DFT results

formula & symmetry & system & functional & remark & result & measured \\
\hline
Si2SnGe & Pmm2 & neutral H interstitial, 24-atom cell & r²SCAN & - & greatest distance moved by any host atom 0.528 angstrom & - \\
orthorhombic CrB & - & (001) face, 21.7 Å slab & GGA-PBEsol & doubtful: differences from other cells or methods may come from unequal k-meshes, smearings or other settings & largest local magnetic moment (spin contribution) 1.051 μ_B & - \\
Ga2Al3As3Sb2 & Cm & - & GGA-PBE & - & direction-averaged hole mass m$_h$ (harmonic mean) 0.302 m_e; VRH shear modulus G 34.38 GPa; E$_{Hill}$ 85.59 GPa & - \\
monoclinic ordered Cu$_2$CdSnTe$_{3.5}$S$_{0.5}$ & Cm, #8 & - & GGA-PBEsol & - & mean Te–neighbor distance (4 nearest neighbors) 2.683 angstrom; mean S–neighbor distance (4 nearest neighbors) 2.415 angstrom & - \\
hexagonal BAs & P$\bar{6}$m2, #187 & - & rev-vdW-DF2 & - & mean atomic volume 18.3 Å³/atom & BAs (F-43m): volume 13.63 Å³/atom (diffraction) \\
hexagonal WO3 & P6/mmm & (11-20) surface, 12.3 Å film & GGA-PBEsol & - & VBM depth below vacuum 6.51 eV & - \\
monoclinic NbW$_3$Te$_8$ & Pm, #6 & In atom occupying a Nb lattice site, on 1 of 4 sublattice sites & r²SCAN+rVV10 & - & DOS within ~0.4 eV of E$_F$ 0.326 states/eV per atom & - \\
vacancy-ordered double perovskite Cs$_2$SnCl$_6$ & - & - & GW (G0W0 from PBEsol) & - & calculated band gap 5.10 eV & optical gap 3.97 eV (cubic vacancy-ordered double perovskite, powder, UV-visible reflectance/absorption) \\
Sn5SSe4 & R-3m & (11-20) surface, 8.4 Å film & GGA-PBE & - & calculated band gap 0.70 eV & - \\
monoclinic CuAu$_2$ & C2/c, #15 & (001) face, 11.4 Å slab & EAM (force field) & - & surface formation energy 1.28 J/m^2 & - \\
CoWP & Pnma & - & GGA-PBEsol & - & DOS within ~0.4 eV of E$_F$ 0.640 states/eV per atom & - \\
trigonal ordered SnSSe$_{0.5}$Te$_{0.5}$ & P3m1, #156 & Sb atom occupying a Te lattice site, biaxially strained by -0.75% in the ordered crystal's own (0001) plane, 1 out of 4 & PBE+D3(BJ) & - & length of lattice vector a 3.764 angstrom; unit cell dimension c 12.55 angstrom; average nearest-neighbor distance at the 3-coordinate dopant site 2.863 angstrom; relative change in mean atomic volume 2.388 % & - \\